| Formula | Symmetry | System | Method | Remark | Result | expt. |
|---|---|---|---|---|---|---|
| ordered MoSe₀.₂₅S₁.₇₅ | Cm | +2.25% biaxial strain in the (001) plane | MACE-MPA-0+D3(BJ) (machine-learned potential) | doubtful: this method may have relaxed the cell to another structure than the given one | energy relative to the unstrained cell 3.527 meV/atom; mean in-plane stress, positive in tension 2.645 GPa | - |
| HfPdAl | F-43m | - | PET-OMat-S (machine-learned potential) | - | bulk modulus 108 GPa | - |
| PbCdTe₂ | R-3m | - | rSCAN | doubtful: it includes the strain energy of another functional's geometry | formation energy -0.44 eV per atom | - |
| LiGaO₂ (lithium gallate) | P4₁2₁2 | - | PBEsol | - | volume 11.2 Å³ per atom | LiGaO2 (Pna21): volume 10.75 Å³/atom (diffraction) |